First-principles data

| Formula | Symmetry | Theory | Volume [Å3/atom] | experiment |
|---|---|---|---|---|
| ZnCaO2 | #62 | r2SCAN meta-GGA | 11.9 | - |
| Sr2Co2I | P63/mmc | r2SCAN meta-GGA | 27.2 | - |
| Ti3W | P4/mmm | r2SCAN meta-GGA | 16.8 | - |
| Mo4InO6 | #127 | HSE06 hybrid DFT | 12.1 | - |
| Sb3Te2 | #166 | r2SCAN+rVV10 | 31.3 | - |
| BiMg2N | #166 | r2SCAN+rVV10 | 17.4 | - |
| barium tetragermanate | #5 | r2SCAN meta-GGA | 13.0 | BaGe4O9 (P3): volume 13.17 Å³/atom (diffraction) |
| InNi4Sb12 | #204 | r2SCAN+rVV10 | 23.0 | - |
| ordered Hf0.125Ti0.875N | #225 | r2SCAN meta-GGA | 9.8 | - |
| AlB2-type tungsten diboride | - | r2SCAN meta-GGA | 8.8 | volume 8.03 Å³/atom (diffraction) |
| ZnCu6Ge | #25 | r2SCAN meta-GGA | 12.1 | - |
| Zn16Tl15Li16KS32 | #1 | r2SCAN meta-GGA | 20.7 | - |